First-principles data

| Compound | Space group | Method | Formation energy [eV per atom] | expt. |
|---|---|---|---|---|
| Ra2NiPdH6 | I4/mmm | DFT (r2SCAN) | -0.44 | - |
| In2TiO5 | C2 | optB86b-vdW | -2.14 | - |
| Co₂Ir | No. 62 | DFT (PBE) | 0.02 | - |
| K₂S₃ | No. 36 | DFT (PBEsol) | -0.83 | formation enthalpy = -467 kJ/mol (at 298 K, from a table of recommended values) |
| AsCuPSc | No. 129 | r²SCAN+rVV10 | -0.87 | - |
| BiLiSn | No. 216 | DFT (r2SCAN) | -0.16 | - |
| Ni2NbAl | Fm-3m | DFT (r2SCAN) | -0.45 | - |
| AlAs₄CuGe₂ | No. 82 | r²SCAN+rVV10 | -0.19 | - |
| 8H hexagonal perovskite Ba₄LiNb₃O₁₂ | - | r²SCAN+rVV10 | -3.21 | - |
| Li₄P₂Zn | No. 160 | DFT (r2SCAN) | -0.71 | - |
| PdPt₃S₄ | No. 65 | DFT (r2SCAN) | -0.53 | - |
| Br₃GeLi | No. 161 | r²SCAN+rVV10 | -1.02 | - |
| KO₄TlW | No. 15 | r²SCAN+rVV10 | -2.08 | - |
| CHg₂NS | No. 8 | r²SCAN+D4 | 0.24 | - |
| AlI₅Pb | No. 82 | r²SCAN+rVV10 | -0.70 | - |
| Bi2Te2S | R3m | HSE06+D3 | -0.29 | - |
| I₂Sn | No. 59 | optB86b-vdW | -0.48 | I2Sn (monoclinic, C2/m): formation enthalpy = -144 kJ/mol |
| AgLiO₂ | No. 62 | r²SCAN+rVV10 | -0.86 | - |
| Bi₂GeTe₄ | No. 166 | optB86b-vdW | -0.18 | formation enthalpy = -149.8 kJ/mol (298 K, EMF) |
| HgTaS2 | P63/mmc | rev-vdW-DF2 | -0.84 | - |
| Y3Os | Pnma | DFT (r2SCAN) | -0.24 | - |
| LiOTl | No. 166 | rev-vdW-DF2 | -1.29 | - |
| Bi₄BrI₃ | No. 8 | r²SCAN+rVV10 | -0.37 | - |
| BiHLa₆O₁₃Se₄ | No. 1 | DFT (r2SCAN) | -2.56 | - |
| BCLi₂ | No. 187 | DFT (r2SCAN) | -0.31 | - |
| NaLuTe2 | R-3m | r²SCAN+rVV10 | -1.49 | - |
| AsSiTa | No. 129 | optB86b-vdW | -0.53 | - |
| HNO₃ | No. 36 | r²SCAN+rVV10 | -0.48 | - |
| Pa3Te | Pm-3m | DFT (r2SCAN) | -0.41 | - |
| FNTi | No. 129 | r²SCAN+D4 | -2.54 | - |
| AsBrSi | No. 156 | r²SCAN+D4 | -0.40 | - |
| BiI₄O₁₂Rb | No. 9 | r²SCAN+rVV10 | -0.71 | - |